formula & theory & volume per atom [Å³/atom] & observed \\
\hline
body-centered cubic Nb & GFN1-xTB (tight binding) & 19.1 & volume 18.07 Å³/atom (diffraction) \\